CsCl-type ZrRu | DFT (LDA) | density of electronic states g(E) within roughly 0.2 eV on either side of the Fermi level 0.312 states/eV per atom | mean magnitude of the group velocity on the Fermi surface 5.881 10⁵ m/s
NiCuAl2 in P4/mmm | DFT (r2SCAN) | density of electronic states g(E) within roughly 0.2 eV on either side of the Fermi level 0.221 states/eV per atom | mean magnitude of the group velocity on the Fermi surface 9.166 10⁵ m/s
V3C2F in P-4m2 | WC | density of electronic states g(E) within roughly 0.2 eV on either side of the Fermi level 0.886 states/eV per atom | spin polarisation in the vicinity of the Fermi level 16.59 % | maximum spin magnetic moment on a single atom 0.539 μB
cubic antiperovskite MgCNi3 | SCAN | density of electronic states g(E) within roughly 0.2 eV on either side of the Fermi level 0.864 states/eV per atom
PtFe3 in P4/mmm, on the lattice of MnFe3 | DFT (PBEsol) | density of electronic states g(E) within roughly 0.2 eV on either side of the Fermi level 1.303 states/eV per atom | mean magnitude of the group velocity on the Fermi surface 2.496 10⁵ m/s | spin polarisation in the vicinity of the Fermi level -15.34 % | maximum spin magnetic moment on a single atom 2.106 μB; vs measured: unstrained PtFe3 (ordered fcc, Pm-3m): ordered moment = 2.7 μB (for Fe)
MgCu2-type ZrZn2, at 6 GPa | DFT (r2SCAN) | density of electronic states g(E) within roughly 0.2 eV on either side of the Fermi level 1.212 states/eV per atom | melting point 1652 K; vs measured: ZrZn2 (Fd-3m) at ambient pressure: melting point = 1453 K (quoted from phase-diagram compilations)
ordered TaAs0.5P0.5 in Imm2, +1% uniaxial strain along [010], other dimensions held | DFT (PBE) | density of electronic states g(E) within roughly 0.2 eV on either side of the Fermi level 0.142 states/eV per atom | strain energy E_s 1.477 meV atom⁻¹ | axial stress under uniaxial loading (tensile positive) 3.028 GPa
CoNbSe4 in P-6m2 | r2SCAN+rVV10 | density of electronic states g(E) within roughly 0.2 eV on either side of the Fermi level 0.738 states/eV per atom
hcp Os | DFT (LDA) | density of electronic states g(E) within roughly 0.2 eV on either side of the Fermi level 0.576 states/eV per atom | mean magnitude of the group velocity on the Fermi surface 8.174 10⁵ m/s
Mn2FeNi in P4/mmm, -2.25% biaxial strain in the (100) plane | DFT (PBE) | density of electronic states g(E) within roughly 0.2 eV on either side of the Fermi level 0.996 states/eV per atom | mean magnitude of the group velocity on the Fermi surface 2.282 10⁵ m/s | spin polarisation in the vicinity of the Fermi level 31.44 % | maximum spin magnetic moment on a single atom 2.685 μB
InGaSbBi in R3m, +3% biaxial strain in the (10-10) plane | PW91 | density of electronic states g(E) within roughly 0.2 eV on either side of the Fermi level 0.119 states/eV per atom
ZrMoN2 in P-3m1, +3% biaxial strain in the (11-20) plane, other dimensions held | r2SCAN+D3(BJ) | density of electronic states g(E) within roughly 0.2 eV on either side of the Fermi level 0.309 states/eV per atom | strain energy E_s 44.32 meV atom⁻¹ | mean in-plane stress σ_∥ (positive = tensile) 20.20 GPa